{"formula": "B19 WIr", "sg": "Pmma", "xc": "PET-MAD-S 1.6 (machine-learned potential)", "volume per atom [Å³ per atom]": 14.9, "experiment": "volume 14.78 Å³/atom (diffraction)"}
{"formula": "trigonal TaNbVN3", "sg": "P3m1, #156", "case": "hafnium-on-tantalum substitution, 1 in 4", "xc": "revTPSS", "remark": "doubtful", "density of states within about 0.4 eV of the Fermi energy [states/eV per atom]": 0.225}
{"formula": "monoclinic Ta6Mo(001) slab", "sg": "C2/m, #12", "case": "7.2 Å film", "xc": "GGA-PBEsol", "calculated Eg [eV]": 0.00}
{"formula": "tetragonal ordered Mg0.8Cd0.2S(100) slab", "sg": "I-4m2, #119", "case": "6.0 Å film", "xc": "GGA-PBEsol", "calculated min. direct gap [eV]": 2.606}
{"formula": "orthorhombic Sc2AlN3", "sg": "Immm, #71", "xc": "r2SCAN+D3(BJ)", "Hill-averaged shear modulus GH [GPa]": 169.4, "VRH Young's modulus [GPa]": 408.2, "Poisson's ratio from the Hill-averaged bulk and shear moduli": 0.205, "polycrystalline longitudinal elastic wave velocity vl [km s⁻¹]": 10.34, "shear sound speed (polycrystalline) [km s⁻¹]": 6.298, "ΘD (elastic) [K]": 952.0}
{"formula": "cubic NiMg", "sg": "Pm-3m, #221", "case": "gold-on-nickel substitution, 1 in 16", "xc": "GGA-PBEsol", "density of states within about 0.4 eV of the Fermi energy [states/eV per atom]": 0.493}
{"formula": "orthorhombic ordered InTe0.5S0.5(100) slab", "sg": "Pmn2_1, #31", "case": "8.4 Å film", "xc": "GGA-PBE", "remark": "doubtful: it includes the strain energy of another functional's geometry", "surface energy σ [J/m²]": 0.21}
{"formula": "hexagonal YRu3Al2", "sg": "P6/mmm, #191", "case": "bismuth-on-aluminum substitution, 1 in 12", "xc": "MACE-MPA-0 (machine-learned potential)", "substitution energy E_sub [eV]": 2.11}
{"formula": "C", "case": "Li substituting for C in a sheet, 2.08% Li", "xc": "HSE", "remark": "doubtful: the k-mesh, or the interpolation on it, may be too coarse", "E_vac − E_CBM [eV]": 4.03}
{"formula": "orthorhombic HfNbC2", "sg": "Pmmn, #59", "xc": "GGA-PBE", "a [angstrom]": 3.219, "cell length b [angstrom]": 4.566, "cell length c [angstrom]": 6.451, "crystallographic density Dx [g/cm³]": 10.35, "mean nearest-neighbour (NN) spacing [angstrom]": 2.262, "shortest interatomic distance [angstrom]": 2.248}
{"formula": "beta′-MoO3", "sg": "P2_1/c, #14", "case": "neutral oxygen vacancy (site 2 of 6), 32-atom cell", "xc": "AM05", "calculated largest energy gap near the Fermi level [eV]": 1.150, "calculated HOMO-LUMO gap [eV]": 0.000, "experiment": "undoped MoO3 (Pnma): band gap 2.9 eV (direct)"}
{"formula": "monoclinic ordered MgGe0.5Si0.5N2", "sg": "Pc, #7", "xc": "SevenNet-0 (machine-learned potential)", "volume per atom [Å³ per atom]": 11.4}
{"formula": "cubic ZnCr2Se4", "sg": "Fd-3m, #227", "case": "neutral zinc vacancy, 28-atom cell", "xc": "DFT-LDA", "total spin magnetic moment of the cell [μ_B]": 22, "maximum site-projected spin moment [μ_B]": 3.243}
{"formula": "chalcopyrite CuAlTe2(110) slab", "case": "10.8 Å film", "xc": "GGA-PBE", "E_vac − E_CBM [eV]": 4.07}
{"formula": "monoclinic YNbO4", "sg": "P2/c, #13", "case": "calcium-on-yttrium substitution, 1 in 4", "xc": "GGA-PBEsol", "remark": "doubtful", "total spin magnetic moment of the cell [μ_B]": 0.002, "maximum site-projected spin moment [μ_B]": 0.000}
{"formula": "hexagonal Nb2CN", "sg": "P-6m2, #187", "case": "boron-on-carbon substitution, 1 in 12", "xc": "r²SCAN", "substitution energy E_sub [eV]": 1.45}
{"formula": "monoclinic ordered Mg2.5Zn0.5SiO5", "sg": "C2/m, #12", "xc": "SevenNet-l3i5 (machine-learned potential)", "remark": "doubtful: the cell and its end members may not have kept one structure", "mixing enthalpy with respect to P4/nmm Zn3SiO5 and P4/nmm Mg3SiO5 [meV per atom]": -0.293}
{"formula": "NiAs-type AlAs", "sg": "P6_3/mmc, #194", "case": "neutral arsenic vacancy, 72-atom cell", "xc": "GGA-PBE", "remark": "doubtful", "density of states within about 0.4 eV of the Fermi energy [states/eV per atom]": 0.175}
{"formula": "zinc-blende AlN", "xc": "RPBE", "volume per atom [Å³ per atom]": 10.8, "experiment": "AlN (P63mc): volume 10.43 Å³/atom (diffraction)"}
{"formula": "Ta3NbO10", "sg": "Amm2", "case": "N substituting for O (site 3 of 6), 1 in 20", "xc": "r²SCAN", "remark": "doubtful: it includes the strain energy of another functional's geometry", "substitution energy E_sub [eV]": 5.13}
{"formula": "tetragonal LuBiV2O8", "sg": "I-4, #82", "xc": "PET-OMat-S (machine-learned potential)", "Hill-averaged shear modulus GH [GPa]": 52.21, "VRH Young's modulus [GPa]": 139.1, "highest zone-center phonon frequency of the computed cell [cm^-1]": 794.6, "mixing enthalpy with respect to I41/a LuVO4 and I41/a BiVO4 [meV per atom]": 8.767, "Poisson's ratio from the Hill-averaged bulk and shear moduli": 0.332, "polycrystalline longitudinal elastic wave velocity vl [km s⁻¹]": 5.497}
{"formula": "orthorhombic MgCdHgTe3", "sg": "Imm2, #44", "xc": "GLLB-SC", "electron effective mass m* [m0]": 0.10}
{"formula": "orthorhombic Sr2PdO3(001) slab", "sg": "Immm, #71", "case": "6.4 Å film", "xc": "r²SCAN", "ionization potential [eV]": 3.02}
{"formula": "hexagonal Zr5Ge3", "sg": "P6_3/mcm, #193", "case": "gallium-on-germanium substitution, 8.33% Ga", "xc": "GGA-PBE", "density of states within about 0.4 eV of the Fermi energy [states/eV per atom]": 0.554}